DFT results

HSE06 gives orthorhombic NaScGeS₄ (Pnma) a calculated band gap Eg of 2.7 eV. r²SCAN gives hexagonal ZrCoNi₄ (P6₃mc) a calculated band gap Eg of 0.0 eV. r²SCAN predicts that monoclinic PrZn₃WN₅ (P2₁) (remark: 4f levels left out) has a calculated band gap Eg of 2.0 eV. In the lab, YPO4 (I41/amd) shows an optical gap of 8.55 eV (powder, 7 K, exciton peak in VUV luminescence excitation spectrum). DD-r2SCANH with spin-orbit coupling gives YPO4 (P21/c) a calculated band gap Eg of 9.4 eV. r2SCAN+U predicts that rhombohedral NiSbO₃ (R-3) has a calculated band gap Eg of 0.9 eV. HSE06 gives hexagonal RbKS₂ (P-62m) a calculated band gap Eg of 2.6 eV. r2SCAN+rVV10 predicts that orthorhombic BiAuSc₂O₆ (Ibca) has a calculated band gap Eg of 1.5 eV. HSE06 gives CsRb2TlAt4 (R-3m) a calculated band gap Eg of 3.2 eV. r²SCAN predicts that rhombohedral WMo₂N₆ (R32) has a calculated band gap Eg of 1.1 eV. HSE06 predicts that rhombohedral NaCu₃Te₂ (R3m) has a calculated band gap Eg of 1.0 eV. G0W0 with spin-orbit coupling predicts that tetragonal Ga₂TeSe₂ (I4₁md) has a calculated band gap Eg of 2.8 eV. r²SCAN gives orthorhombic Hf₂Nb₂Fe₄Ge₃Si₄ (Cmm2) a calculated band gap Eg of 0.0 eV. r2SCAN+rVV10 gives Hg2AuInTe4 (I-42m) a calculated band gap Eg of 0.0 eV. r²SCAN gives hexagonal Co₃Rh₅ (P-6m2) a calculated band gap Eg of 0.0 eV. r2SCAN+rVV10 predicts that triclinic La₂VTe₅ (P1) has a calculated band gap Eg of 0.0 eV. r2SCAN+U predicts that trigonal Mg₂TiO₃ (P31m) (spin-restricted) has a calculated band gap Eg of 0.6 eV.